Calculated properties

CeAgGe (P6_3mc, no. 186); PBEsol+SOC; largest single-site spin moment (m_max): 0.778 μ_B; largest magnitude of the atomic orbital moment μL: 0.571 μ_B [experiment: ordered moment = 1.6 μB (for Ce, neutron powder diffraction)]
CrSCl (chromium sulfide chloride), two-dimensional structure, two layers, turned 180°, Cl over Cr; r2SCAN+rVV10; largest single-site spin moment (m_max): 2.920 μ_B; bilayer E_bind per unit area: 0.232 J/m²
Sr2MnZnO2SeS (P3m1, no. 156), 2 + 2 superlattice; N12-SX; largest single-site spin moment (m_max): 4.317 μ_B; median of the energy distribution of optical transitions: 7.676 eV
ZrMnCoPb (F-43m, no. 216); HSE06 hybrid DFT (remark: not the ground state); largest single-site spin moment (m_max): 3.920 μ_B